With DFT-HSE06, we obtain for hexagonal AuC2SbTi4 (11-20) (No. 187) (4.7 Å thick film) a vacuum work function of 3.78 eV.
With DFT-HSE06, we obtain for cubic antiperovskite OSnSr3 a volume per atom of 27.4 A^3/atom.
Calculations on an In_Ga center in tetragonal AlCuGa4 (No. 140) (doped with 12.5% indium) with DFT-HSE06 yield a density of states within about 0.4 eV of the Fermi energy of 0.234 states/eV per atom.
With DFT-PBEsol, we obtain for a V_Ta⁰ center (next to 3 N and 3 O) in monoclinic NO2SrTa (No. 6) (supercell size: 30 atoms, reference: pure elements) an E_form of 7.40 eV.
With MACE-MPA-0 (machine-learned potential), we obtain for triclinic CoCu3Ni4 (No. 1) a volume per atom of 11.3 A^3/atom.
Calculations on the (11-20) surface of RbNdO2 (R-3m) (3.6 Å film) with DFT-r2SCAN yield an E_vac − E_CBM of 0.96 eV.
With DFT (LDA), we obtain for an ultrathin sheet of AlGeTe3 an E_vac − E_CBM of 4.42 eV.
With mBEEF, we obtain for Nb3Al2 (P4/mbm) a computed band gap of 0.00 eV.
Calculations on orthorhombic Ag2Co7Cu (No. 38) with DFT-PBEsol yield a volume per atom of 11.9 A^3/atom.
Calculations on tetragonal Pb2SSe (No. 141) with r²SCAN+rVV10 yield a formation energy of -0.70 eV per atom.
With DFT-PBEsol, we obtain for Ir3Zn (I4/mmm) a computed band gap of 0.00 eV.
Calculations on a Bi_Sn center in ilmenite-type calcium tin oxide (site fraction 1/8) with LAK yield a net spin magnetisation per cell of 1 μ_B and a maximum local spin moment of 0.162 μ_B.
Calculations on tetragonal RuTi3Zn2 (110) (No. 123) (10.9 Å thick film) with DFT-r2SCAN yield a vacuum work function of 4.48 eV.
Calculations on a neutral Ag vacancy in RhAg2In (P4/mmm) (32-atom cell, from the pure elements) with mBEEF (remark: doubtful: it includes the strain energy of another functional's geometry) yield an E_form of 0.65 eV.
With SevenNet-l3i5 (machine-learned potential), we obtain for a V_O⁰ center (next to 4 Y) in rhombohedral IrO12Y6 (No. 148) (supercell size: 38 atoms, reference: pure elements) an E_form of 1.65 eV.
With HSE12+SOC, we obtain for the (110) surface of Ti2NbCN2 (I4mm) (8.6 Å film) a vacuum work function of 2.92 eV.
With DFT-HSE06, we obtain for a (110)-cut slab of Cu4MnPd4 (ca. 11 Å thick, in the ordered crystal's own setting, outermost Cu sites occupied by Zn) a vacuum work function of 4.60 eV.
With r²SCAN+rVV10, we obtain for orthorhombic Al2In3N2P3 (010) (No. 44) (5.8 Å thick film) a specific surface energy of 1.24 J/m2.
Calculations on an ultrathin sheet of hexagonal FGT (No. 194) (1L) with PBEsol+DMFT yield a maximum long-time d-shell magnetic moment in the paramagnetic phase of 1.883 μ_B, a maximum short-time (τ = 0) d-shell moment of 2.382 μ_B and a m*/m_band of 3.486.
Calculations on the (001) surface of Sr3In2P4 (Pnnm) (8.6 Å film) with DFT (LDA) yield an E_vac − E_CBM of 3.47 eV.
With PET-OMat-S (machine-learned potential), we obtain for tetragonal CuNi2Ru2 (No. 139) (remark: without LO-TO splitting) a highest-frequency Γ mode without LO–TO splitting of 266 cm-1.
Calculations on a Ti_Au⁰ center in orthorhombic AuCTi3 (No. 63) (supercell size: 30 atoms) with SOGGA11 yield a density of states within about 0.4 eV of the Fermi energy of 0.839 states/eV per atom.
With HISS, we obtain for orthorhombic InSn (001) (No. 59) (20.1 Å thick film) a density of states within about 0.2 eV of the Fermi energy of 0.342 states/eV per atom.
With rev-vdW-DF2, we obtain for an Al_Pt center in trigonal PtTe4Ti (No. 164) (site fraction 1/4) (remark: doubtful: it includes the strain energy of another functional's geometry) a ΔE_sub of -0.17 eV.
Calculations on rhombohedral Pt3Ti2Zn2 (0001) (No. 166) (19.9 Å thick film) with SevenNet-0 (machine-learned potential) yield a specific surface energy of 0.73 J/m2.
Calculations on Ti6Ge2Pt (P-62m) with HISS yield a volume per atom of 16.1 A^3/atom.
Experimentally, ZrBi (Cmcm) has a volume of 24.80 Å³/atom (293 K, diffraction). With PET-OMAD-S (machine-learned potential), we obtain for ZrBi (P4/nmm) a volume per atom of 24.4 A^3/atom.
Calculations on a V_Cu⁰ center (site 3 of 3) in monoclinic Cu9Mg2Sc (No. 12) (supercell size: 36 atoms, reference: pure elements) with DFT-HSE06 (remark: doubtful: it includes the strain energy of another functional's geometry) yield an E_form of 0.85 eV.
Calculations on hexagonal Ag2AlBa (10-10) (No. 194) (7.9 Å thick film) with DFT-PBEsol (remark: doubtful) yield a density of states within about 0.2 eV of the Fermi energy of 0.704 states/eV per atom.
Calculations on an Ag_Pd center (next to 6 Pd, 1 Pt and 5 Sb) in monoclinic Pd3PtSb (No. 12) (site fraction 1/18) with PET-MAD-S 1.6 (machine-learned potential) yield a ΔE_sub of 0.57 eV.
Calculations on the (010) surface of Ca2PtAu (P21/m) (8.8 Å film) with DFT-r2SCAN yield an average nearest-neighbor distance ⟨dNN⟩ of 2.852 angstrom, a geometric slab thickness excluding atomic radii of 6.587 angstrom and a minimum interatomic distance of 2.781 angstrom.
With r²SCAN+D3(BJ)-ATM, we obtain for a V_S⁰ center in orthorhombic CuRb2S4Ta (No. 70) (supercell size: 32 atoms, reference: pure elements) (remark: doubtful: it includes the strain energy of another functional's geometry) an E_form of 3.95 eV.